DFT results

orthorhombic CdZn$_4$S$_3$Te$_2$ (space group Imm2, #44) | DFT-PBEsol | hole mass (harmonic mean over directions) 0.505 m_e | shear modulus (Hill average) 24.87 GPa | Young's modulus (Hill average) 65.79 GPa | Poisson's ratio (Hill average) 0.323 | longitudinal speed of sound in a polycrystal 4.306 km/s
Sr2AgAs (space group Fm-3m) | MS2 | volume 28.0 Å³/atom
orthorhombic MnCoPtNi intermetallic (space group Pmmm, #47), (001)-plane biaxial strain: +1.5%, cell clamped out of plane | MVS | magnetic moment 1.73 μB/atom
tetragonal VNbWC$_3$ (vanadium niobium tungsten carbide) (space group I4mm, #107), ε_[100] = +1%, uniaxial | DFT-HSE06 | calculated band gap 0.00 eV
tetragonal CaLaS$_2$ (calcium lanthanum sulfide) (space group P4/mmm, #123) | DFT-PBEsol | elastic constant C13 22.64 GPa | elastic constant C33 181.4 GPa | elastic constant C44 28.87 GPa | Poisson's ratio (Hill average) 0.262 | longitudinal speed of sound in a polycrystal 5.594 km/s | transverse speed of sound in a polycrystal 3.177 km/s
rhombohedral Cd$_6$ZnTe$_7$ (cadmium zinc telluride) (space group R3m, #160) | PET-OMat-S (machine-learned potential) | lowest optical phonon at the zone centre (negative if imaginary) 16.61 cm⁻¹
rhombohedral K$_2$LiYI$_6$ (potassium lithium yttrium iodide) (space group R3, #146) | DFT-PBEsol | volume 39.1 Å³/atom
ZnMg3SeTe3 (space group Pmm2) | DFT-PBEsol | hole mass (harmonic mean over directions) 0.682 m_e | shear modulus (Hill average) 14.28 GPa | Young's modulus (Hill average) 38.38 GPa | Poisson's ratio (Hill average) 0.344 | longitudinal speed of sound in a polycrystal 3.812 km/s
corundum-type V$_2$O$_3$, (10-10)-plane biaxial strain: -3.6%, cell clamped out of plane | DFT (LDA) | calculated band gap 0.00 eV [expt.: unstrained V2O3 (C2/c): band gap = 0.6 eV (at an unstated temperature)]
monoclinic Cs$_5$H$_4$F (space group C2/m, #12) | HISS (remark: doubtful) | electron effective mass 0.57 m_e
rhombohedral Lu$_2$ZnTiO$_6$ (lutetium zinc titanium oxide) (space group R-3, #148) | DFT-PBEsol | bulk modulus 133 GPa
monoclinic Y$_2$AlGaO$_6$ (yttrium aluminum gallium oxide) (space group P2$_1$/c, #14) | WC | calculated band gap 5.03 eV
Cd3ZnS3Te (space group P3m1) | PET-OMat-S (machine-learned potential) (remark: without LO-TO splitting) | highest zone-center phonon 302 cm-1
monoclinic Sn$_2$O$_3$ (tin oxide) (space group P2$_1$/c, #14), biaxial ε$_∥$ = -1.5%, (001) plane | DFT-HSE06 | calculated smallest direct gap 2.320 eV
tetragonal YZn$_3$Al$_4$ intermetallic (space group P4/mmm, #123) | DFT-PBEsol | resistivity at 300 K 11.7 μΩ cm
ZrSiC2 (space group R3m) | DFT-HSE06 | calculated band gap 1.74 eV